GGA-PBEsol predicts that KHP2O6 [R32] has a ΔE_f of -1.13 eV per atom. GGA-PBEsol predicts that NbAl [Cmmm] has a polycrystalline transverse sound velocity of 3.550 km/s and a Debye temperature (elastic) of 462.8 K. r2SCAN+D3(BJ)-ATM predicts that V₂Mo₂O₁₁ [R-3m] (uniaxial strain ε = -1.5% along [0001]) (remark: doubtful) has a hole eff. mass (directional harmonic avg.) of 2.080 m_e. GGA-PBEsol predicts that PdNiGeSi [Pmn2₁] (-0.8% biaxial strain parallel to (001)) has a mean density of states in a window of roughly ±0.2 eV centred on E_F of 0.265 states/eV per atom, an E(ε) − E(0) of 1.493 meV/atom and an average in-plane stress (tensile positive) of -1.965 GPa. GGA-PBEsol predicts that In₃Ga₂AlAsN₅ [P3m1] (at a pressure of 2 GPa) has a volumetric strain of -1.508 %. GGA-PBE gives MgO [Fm-3m] a volume of 9.6 Å^3/atom. As measured, it has a volume of 9.44 Å³/atom (diffraction). GGA-PBE gives HfZr2SnO8 [Amm2] (+0.5% biaxial strain in the (010) plane) a volume of 11.7 Å^3/atom. DFT-LDA predicts that IrCuAs2I2 [P21/c] (at 8 GPa) has a mean density of states in a window of roughly ±0.4 eV centred on E_F of 0.438 states/eV per atom. PET-OMat-S (machine-learned potential) predicts that TaNbN₂ [Pmma] has a shear modulus (VRH average) of 177.6 GPa, a Young's modulus (Voigt–Reuss–Hill average) of 453.2 GPa, a Poisson's ratio (Voigt–Reuss–Hill average) of 0.276, a longitudinal wave velocity of the polycrystalline aggregate of 7.047 km/s, a polycrystalline transverse sound velocity of 3.918 km/s and a Debye temperature (elastic) of 587.1 K. GGA-PBE gives Ni6BPb2 [P-62m] a volume of 13.7 Å^3/atom. GGA-PBEsol predicts that Ru₂NiAl [Fm-3m] (at a pressure of 8 GPa) has a mean density of states in a window of roughly ±0.2 eV centred on E_F of 1.089 states/eV per atom and a ⟨v_F⟩ of 2.860 10⁵ m/s. PBE+U gives ScZn₂CrO₅ [P6₃/mmc] a ΔE_f of -2.44 eV per atom. GGA-PBEsol predicts that Ni₄SiGe₃ [Pm] (uniaxial strain ε = +2% along [001]) has a calculated energy gap of 0.00 eV. r2SCAN meta-GGA predicts that chalcopyrite ZnGeAs₂ has a length of lattice vector a of 5.674 angstrom, a unit cell dimension c of 11.21 angstrom, a density ρ of 5.299 g/cm³, an avg. NN distance r_NN of 2.445 angstrom, a shortest Ge–X distance (X in the first shell) of 2.444 angstrom and a d_max from Ge to its first coordination shell of 2.444 angstrom. In the lab, it shows a = 5.672, c = 11.153 Å (chalcopyrite, 298 K) and a density of 5.32 g/cm³ (chalcopyrite). PW91 predicts that Sr2ZrSnO6 [P4/m] has a hole eff. mass (directional harmonic avg.) of 1.176 m_e. GGA-PBEsol predicts that TaNbO5 [P2/m] (+0.75% biaxial strain in the (001) plane) has a conduction-band effective mass of 1.25 m_e. MACE-MPA-0 (machine-learned potential) gives CdHgS₂ [P-4m2] (-2.25% biaxial strain parallel to (001)) an E(ε) − E(0) of 3.231 meV/atom and an average in-plane stress (tensile positive) of -0.867 GPa. r2SCAN meta-GGA predicts that bcc Ba has a volume of 64.8 Å^3/atom. Experiment gives it a volume of 63.44 Å³/atom (300 K, diffraction). GW (G₀W₀@PBE) predicts that argutite (GeO₂) has a calculated E_g (direct) of 3.056 eV. Experiment gives it a band gap of 4.6 eV (rutile, single crystal, spectroscopic ellipsometry). HSE06@PBE predicts that GaAlSb₂ [P-4m2] (at a pressure of 4 GPa) has a calculated energy gap of 1.08 eV. PET-OMat-S+D3(BJ) (machine-learned potential) predicts that La₂SSe₂ [P-6m2] (-1.5% biaxial strain parallel to (10-10)) has a volume of 33.4 Å^3/atom. GGA-PBEsol predicts that Pt2Al3 [P-3m1] (at 8 GPa) has a mean density of states in a window of roughly ±0.2 eV centred on E_F of 0.171 states/eV per atom. SevenNet-l3i5 (machine-learned potential) gives α′-Ag₃In a lowest zone-centre optic mode frequency (negative when imaginary) of 70.17 cm⁻¹. r2SCAN meta-GGA gives Sc₃GaN₄ [P2₁/m] a ΔE_f of -1.68 eV per atom. GGA-PBE gives MgZn2Te3 [Pmm2] a density ρ of 4.782 g/cm³, an avg. NN distance r_NN of 2.702 angstrom, a length of lattice vector a of 4.438 angstrom, a cell parameter along the b axis of 13.35 angstrom, a unit cell dimension c of 6.305 angstrom and a mean bond length between the Te site and its 4 nearest neighbours of 2.725 angstrom. GGA-PBE gives YFe₂SiC [Cmcm] a maximum local spin moment of 0.700 μ_B. r2SCAN0 predicts that Sn₂CO₆ [C222] has a calculated energy gap of 4.41 eV. GGA-PBEsol gives YCl₃ [P6₃/m] a ΔE_f of -2.35 eV per atom. Experiment gives YCl3 (C2/m) a formation enthalpy of -1000 kJ/mol (single crystal, 298 K). GGA-PBE gives Sc₄Se₃Te₃ [P2/m] (remark: doubtful: the gap is so narrow that the bands may be inverted) a hole eff. mass (directional harmonic avg.) of 0.234 m_e. GFN1-xTB (tight binding) predicts that V₃WC₄ [Pm-3m] has a volume of 8.9 Å^3/atom. GGA-PBE predicts that InBPAs [Pmm2] has a lowest zone-centre optic mode frequency (negative when imaginary) of 67.88 cm⁻¹. LAK gives CuAlCr₂Se₆ [R3] a net magnetization of 0.45 μB per atom.